Calculated properties

crystal  space group  case  theory  V/N [Å3/atom]  measured
BaCaTi2O6  P4/mmm  -  PBEsol  12  -
ordered Cd0.5Zn0.5Te  P-4m2  (001) in-plane biaxial strain of -1%  revTPSS  31  -
elpasolite-type Cs2AgInF6  -  -  PBE  20  -
B5P3N2  R3m  -  GFN1-xTB (tight binding)  10  -
ZrSiO4  F-43m  -  optB86b-vdW  24  ZrSiO4 (I41/amd): volume = 10.99 Å³/atom (diffraction)
NaScF4  R-3m  -  PBE  13  NaScF4 (P31): volume = 12.50 Å³/atom (293 K, diffraction)
ordered Hf0.25Zr0.75O2  I-42m  (001) in-plane biaxial strain of +1.5%  PBE  12  -
ordered Sn0.5Ge0.125Si0.375  Pmm2  (010) in-plane biaxial strain of -2.4%  GFN1-xTB (tight binding)  27  -
CeCoO3  R-3c  -  PBEsol  11  -
TiNbGe2Si2  F222  -  PET-MAD-S 1.6 (machine-learned potential)  15  -
Sc2GaAlO6  Cm  -  PBE  11  -
AlBiO4  P3_221  -  PBEsol  15  -